Calculated properties

Formula; Space group; Case; Method; Remark; Result; experimental value
Ba2BiCdP; #36; -; LC-ωPBE; -; "threshold energy for strong absorption (10 per micrometer) 5.540 eV; R at 589 nm 18.56 %; RI at 589 nm 2.514; absorption index k at 589 nm 0.000; RI at 193 nm 4.218; absorption index k at 193 nm 1.132"; -
C6GeSi3; #8; ε_[100] = -1.2%, uniaxial; HSE06 hybrid DFT; -; "threshold energy for strong absorption (10 per micrometer) 4.276 eV; R at 589 nm 22.07 %; RI at 589 nm 2.772; absorption index k at 589 nm 0.008; RI at 193 nm 3.619; absorption index k at 193 nm 1.039"; -
BaSc4O7; Pmmn; -; SG4; -; "threshold energy for strong absorption (10 per micrometer) 4.674 eV; R at 589 nm 12.72 %; RI at 589 nm 2.109; absorption index k at 589 nm 0.000; RI at 193 nm 2.510; absorption index k at 193 nm 1.289"; -
cadmium metastannate (CdSnO3); #167; -; DD-r2SCANH; -; "threshold energy for strong absorption (10 per micrometer) 4.339 eV; R at 589 nm 10.73 %; RI at 589 nm 1.974; absorption index k at 589 nm 0.000; RI at 193 nm 2.133; absorption index k at 193 nm 0.391"; -
Bi2N2OSTh4; #21; -; sX-LDA; -; "threshold energy for strong absorption (10 per micrometer) 1.136 eV; R at 589 nm 40.41 %; RI at 589 nm 4.055; absorption index k at 589 nm 1.290; RI at 193 nm 1.521; absorption index k at 193 nm 1.661"; -
rhombohedral double perovskite Ba2BiO6Ta; -; P = 2 GPa; EV93; -; "threshold energy for strong absorption (10 per micrometer) 3.450 eV; R at 589 nm 17.41 %; RI at 589 nm 2.432; absorption index k at 589 nm 0.000; RI at 193 nm 1.816; absorption index k at 193 nm 1.448"; -
germanium(IV) fluoride (GeF4); #217; P = 1 GPa; DD-r2SCANH; -; "threshold energy for strong absorption (10 per micrometer) 12.69 eV; R at 589 nm 1.788 %; RI at 589 nm 1.309; absorption index k at 589 nm 0.000; RI at 193 nm 1.337; absorption index k at 193 nm 0.000"; -
magnesium acetylide (MgC2); #136; +1.6% equibiaxial strain in (001), other strain components zero; DD-RSH-CAM; -; "threshold energy for strong absorption (10 per micrometer) 6.509 eV; R at 589 nm 10.36 %; RI at 589 nm 1.949; absorption index k at 589 nm 0.000; RI at 193 nm 2.735; absorption index k at 193 nm 0.143"; -
vanadium molybdenum oxide (V2MoO8); #35; -; r2SCAN meta-GGA; -; "threshold energy for strong absorption (10 per micrometer) 2.619 eV; absorption index k at 589 nm 0.131; RI at 193 nm 1.750"; -
layered hexagonal MgMoN2; -; applied [11-20]–[0001] shear of +1.5%; mTASK; -; "threshold energy for strong absorption (10 per micrometer) 2.401 eV; R at 589 nm 34.28 %; RI at 589 nm 3.823; absorption index k at 589 nm 0.085; RI at 193 nm 2.964; absorption index k at 193 nm 1.741"; -
Ni2In-type calcium hydride; #194; relaxed from P63/mmc; HSE06 hybrid DFT; -; "threshold energy for strong absorption (10 per micrometer) 3.610 eV; R at 589 nm 13.70 %; RI at 589 nm 2.176; absorption index k at 589 nm 0.000; RI at 193 nm 2.406; absorption index k at 193 nm 1.957"; -
magnesium zinc cadmium oxide (Mg2ZnCdO4); #2; -; r2SCAN meta-GGA; -; "threshold energy for strong absorption (10 per micrometer) 3.751 eV; R at 589 nm 11.64 %; RI at 589 nm 2.035; absorption index k at 589 nm 0.000; RI at 193 nm 2.047; absorption index k at 193 nm 0.704"; -
Ir4S3Sb4Te; #146; -; HSE06 hybrid DFT; -; "threshold energy for strong absorption (10 per micrometer) 2.438 eV; R at 589 nm 38.49 %; RI at 589 nm 4.265; absorption index k at 589 nm 0.126; RI at 193 nm 2.220; absorption index k at 193 nm 2.479"; -
Pb3STe3Zn; #160; -; HSE06 hybrid DFT; -; "threshold energy for strong absorption (10 per micrometer) 2.178 eV; R at 589 nm 32.22 %; RI at 589 nm 3.585; absorption index k at 589 nm 0.365; RI at 193 nm 1.103; absorption index k at 193 nm 1.776"; -
HI3; P21/m; -; MVS; -; "threshold energy for strong absorption (10 per micrometer) 2.182 eV; R at 589 nm 21.87 %; RI at 589 nm 2.701; absorption index k at 589 nm 0.360; RI at 193 nm 1.860; absorption index k at 193 nm 0.514"; -
Ag3PO4; P-43n; -; r2SCAN meta-GGA; -; "threshold energy for strong absorption (10 per micrometer) 4.159 eV; R at 589 nm 12.53 %; RI at 589 nm 2.094; absorption index k at 589 nm 0.056; RI at 193 nm 2.009; absorption index k at 193 nm 0.944"; refractive index 1.975 (cubic H2_1, at 589 nm)
krypton (Kr); #225; -; MVS; -; "threshold energy for strong absorption (10 per micrometer) 9.629 eV; R at 589 nm 2.193 %; RI at 589 nm 1.348; absorption index k at 589 nm 0.000; RI at 193 nm 1.419; absorption index k at 193 nm 0.000"; Kr (solid, Fm-3m): refractive index 1.346 (at 546.1 nm, solid at the triple point)
Al2AsCa4Ge2P; #6; cell parameters taken from Sr4Al2Ge2AsP; GGA-PBEsol; -; "threshold energy for strong absorption (10 per micrometer) 0.944 eV; R at 589 nm 47.85 %; RI at 589 nm 4.029; RI at 193 nm 1.032; absorption index k at 193 nm 1.919"; -
N8Si3Sn3; #6; -; TASK; -; "threshold energy for strong absorption (10 per micrometer) 4.259 eV; R at 589 nm 12.73 %; RI at 589 nm 2.109; absorption index k at 589 nm 0.000; RI at 193 nm 2.183; absorption index k at 193 nm 0.571"; -
Br2H2Hf2STe; #6; -; evGW0@PBEsol; -; "threshold energy for strong absorption (10 per micrometer) 2.948 eV; R at 589 nm 23.20 %; RI at 589 nm 2.858; absorption index k at 589 nm 0.000; RI at 193 nm 2.358; absorption index k at 193 nm 1.878"; -
CZGS (Cu2ZnGeS4); #40; biaxially strained by -2% in the (001) plane; HSE06 hybrid DFT; doubtful: the cell may not be fully relaxed; "threshold energy for strong absorption (10 per micrometer) 2.924 eV; R at 589 nm 21.51 %; RI at 589 nm 2.725; absorption index k at 589 nm 0.100; RI at 193 nm 2.574; absorption index k at 193 nm 1.281"; unstrained Cu2ZnGeS4 (I-4): refractive index 2.65 (at 886 nm, variable-angle spectroscopic ellipsometry)
AgCNO; #58; -; r2SCAN meta-GGA; -; "threshold energy for strong absorption (10 per micrometer) 4.629 eV; R at 589 nm 9.637 %; RI at 589 nm 1.900; absorption index k at 589 nm 0.000; RI at 193 nm 2.359; absorption index k at 193 nm 0.664"; -
strontium orthostannate (Sr2SnO4); #138; [001] axis strained by +1%, remaining dimensions unchanged; PBEsol0; -; "threshold energy for strong absorption (10 per micrometer) 6.055 eV; R at 589 nm 8.405 %; RI at 589 nm 1.817; absorption index k at 589 nm 0.000; RI at 193 nm 2.161; absorption index k at 193 nm 0.218"; -
Cu2LuO2ScSe2; #99; ε_[110] = -4.5%, uniaxial; r2SCAN meta-GGA; -; "threshold energy for strong absorption (10 per micrometer) 2.414 eV; R at 589 nm 28.83 %; RI at 589 nm 3.313; RI at 193 nm 2.638; absorption index k at 193 nm 2.106"; -
OSr2Te; #129; P = 4 GPa; B3LYP; -; "threshold energy for strong absorption (10 per micrometer) 4.340 eV; R at 589 nm 14.26 %; RI at 589 nm 2.214; absorption index k at 589 nm 0.000; RI at 193 nm 2.414; absorption index k at 193 nm 1.345"; -
B6NP5; #25; biaxially strained by -1.5% in the (001) plane; r2SCAN+D4; -; "threshold energy for strong absorption (10 per micrometer) 3.774 eV; R at 589 nm 26.35 %; RI at 589 nm 3.109; absorption index k at 589 nm 0.024; RI at 193 nm 4.229; absorption index k at 193 nm 2.638"; -
YSeH; P-6m2; -; evGW0@PBEsol; -; "threshold energy for strong absorption (10 per micrometer) 4.104 eV; R at 589 nm 22.10 %; RI at 589 nm 2.774; absorption index k at 589 nm 0.000; RI at 193 nm 2.828; absorption index k at 193 nm 2.387"; -
bismuth indium sulfide (BiInS3); #36; -; HSE06+D3(BJ); -; "threshold energy for strong absorption (10 per micrometer) 3.087 eV; R at 589 nm 25.88 %; RI at 589 nm 3.071; absorption index k at 589 nm 0.000; RI at 193 nm 1.542; absorption index k at 193 nm 2.031"; -
Hg4Pb2SSe5; #156; -; r2SCAN meta-GGA; -; "threshold energy for strong absorption (10 per micrometer) 1.644 eV; R at 589 nm 29.62 %; RI at 589 nm 3.157; absorption index k at 589 nm 0.814; RI at 193 nm 1.777; absorption index k at 193 nm 1.711"; -
HfS3Se5Sn3; #156; -; r2SCAN+rVV10; -; "threshold energy for strong absorption (10 per micrometer) 2.111 eV; R at 589 nm 33.08 %; RI at 589 nm 3.644; absorption index k at 589 nm 0.460; RI at 193 nm 2.160; absorption index k at 193 nm 2.452"; -
tetragonal double perovskite strontium zinc tungstate; -; -; r2SCAN meta-GGA; -; "threshold energy for strong absorption (10 per micrometer) 3.720 eV; R at 589 nm 15.31 %; RI at 589 nm 2.286; absorption index k at 589 nm 0.000; RI at 193 nm 1.678; absorption index k at 193 nm 0.287"; -
Ca3As2; P63/mmc; -; evGW@r2SCAN; -; "threshold energy for strong absorption (10 per micrometer) 3.630 eV; R at 589 nm 17.33 %; RI at 589 nm 2.426; absorption index k at 589 nm 0.000; RI at 193 nm 1.852; absorption index k at 193 nm 1.717"; -